Computed values

DFT-r2SCAN run on Ga5P2As2Sb (Imm2) (remark: doubtful: two programs disagree under PBEsol) finished: cell parameter along the c axis = 28.33 angstrom
DFT-r2SCAN run on Sn5S2Se2Te (R3m), (10-10) plane strained biaxially by -2.4% finished: cell parameter along the c axis = 52.37 angstrom
DFT-PBEsol run on LaAu2ZnGa (F222) (remark: doubtful) finished: cell parameter along the c axis = 11.05 angstrom
DFT-r2SCAN run on Ca2NI (P63/mmc), (10-10) plane strained biaxially by +3% finished: cell parameter along the c axis = 14.95 angstrom, density ρ = 3.858 g/cm³, average nearest-neighbor distance = 2.683 angstrom, shortest Ca–neighbor distance in the first coordination shell = 2.462 angstrom, maximum first-shell bond length around calcium = 2.555 angstrom, lattice strain perpendicular to the (10-10) planes = -1.397 %
DFT-r2SCAN run on PbSnS2 (Pmmn) (remark: doubtful) finished: cell parameter along the c axis = 8.596 angstrom
DFT-r2SCAN run on trigonal BaSi2 (P-3m1), -1.5% biaxial strain in the (10-10) plane finished: cell parameter along the c axis = 5.297 angstrom, density ρ = 4.278 g/cm³, average nearest-neighbor distance = 2.710 angstrom, shortest Ba–neighbor distance in the first coordination shell = 3.292 angstrom, maximum first-shell bond length around barium = 3.302 angstrom, lattice strain perpendicular to the (10-10) planes = 0.969 %; vs lab value: BaSi2 (high-pressure form, EuGe2 type, P-3m1): density = 4.26 g/cm³; unstrained BaSi2 (P-3m1): a = 4.061, c = 5.293 Å (polycrystal, powder XRD)
DFT-r2SCAN run on KMgPCl6 (P312), (10-10) plane strained biaxially by +1.2% finished: cell parameter along the c axis = 7.036 angstrom, density ρ = 2.047 g/cm³, average nearest-neighbor distance = 2.502 angstrom, shortest P–neighbor distance in the first coordination shell = 2.358 angstrom, maximum first-shell bond length around phosphorus = 2.511 angstrom, lattice strain perpendicular to the (10-10) planes = -0.981 %
DFT-r2SCAN run on CaHgI2 (R-3m), +4.5% biaxial strain in the (11-20) plane finished: cell parameter along the c axis = 31.39 angstrom, density ρ = 4.391 g/cm³, average nearest-neighbor distance = 3.437 angstrom, shortest Ca–neighbor distance in the first coordination shell = 3.144 angstrom, maximum first-shell bond length around calcium = 3.195 angstrom, lattice strain perpendicular to the (11-20) planes = -1.321 %
DFT-r2SCAN run on ScAl4N5 (I-4m2), ε_[100] = -0.75%, uniaxial finished: cell parameter along the c axis = 22.55 angstrom, density ρ = 3.327 g/cm³, average nearest-neighbor distance = 1.917 angstrom, shortest Sc–neighbor distance in the first coordination shell = 2.066 angstrom, maximum first-shell bond length around scandium = 2.068 angstrom, average Poisson strain = 0.184 %
DFT-r2SCAN run on Cu3VS3Se (R3m), +0.75% uniaxial strain along [11-20] finished: cell parameter along the c axis = 9.199 angstrom, density ρ = 4.315 g/cm³, average nearest-neighbor distance = 2.247 angstrom, shortest Cu–neighbor distance in the first coordination shell = 2.273 angstrom, maximum first-shell bond length around copper = 2.740 angstrom, average Poisson strain = -0.200 %
DFT-HSE06 run on RbLiGa2S4 (I-4), (100) plane strained biaxially by +2% finished: cell parameter along the c axis = 9.308 angstrom, density ρ = 3.037 g/cm³, average nearest-neighbor distance = 2.442 angstrom, shortest Ga–neighbor distance in the first coordination shell = 2.283 angstrom, maximum first-shell bond length around gallium = 2.342 angstrom, lattice strain perpendicular to the (100) planes = -1.553 %
DFT-PBEsol run on MnCoZn4 (P4/mmm), ε_[100] = -1%, uniaxial finished: cell parameter along the c axis = 10.06 angstrom, density ρ = 8.283 g/cm³, average nearest-neighbor distance = 2.509 angstrom, shortest Mn–neighbor distance in the first coordination shell = 2.572 angstrom, maximum first-shell bond length around manganese = 2.744 angstrom, average Poisson strain = 0.449 %
rVV10 run on InGeCrF6 (P3) (remark: doubtful) finished: cell parameter along the c axis = 5.231 angstrom, average Ge-site bond length (3 nearest neighbors) = 2.035 angstrom
DFT-HSE06 run on LiY2AuO2Te2 (P-4m2), +0.8% uniaxial strain along [100] finished: cell parameter along the c axis = 9.683 angstrom, density ρ = 7.025 g/cm³, average nearest-neighbor distance = 2.530 angstrom, shortest Li–neighbor distance in the first coordination shell = 2.800 angstrom, maximum first-shell bond length around lithium = 2.857 angstrom, average Poisson strain = -0.222 %
DFT-r2SCAN run on HgZn3STe3 (P3m1), (10-10) plane strained biaxially by +2.4% finished: cell parameter along the c axis = 14.46 angstrom, density ρ = 5.889 g/cm³, average nearest-neighbor distance = 2.573 angstrom, shortest S–neighbor distance in the first coordination shell = 2.356 angstrom, maximum first-shell bond length around sulfur = 2.592 angstrom, lattice strain perpendicular to the (10-10) planes = -2.086 %
r2SCAN+D3(BJ) run on Ga4TeS3 (P3m1), -1.5% biaxial strain in the (0001) plane (remark: doubtful) finished: cell parameter along the c axis = 16.00 angstrom, lattice strain perpendicular to the (0001) planes = 0.800 %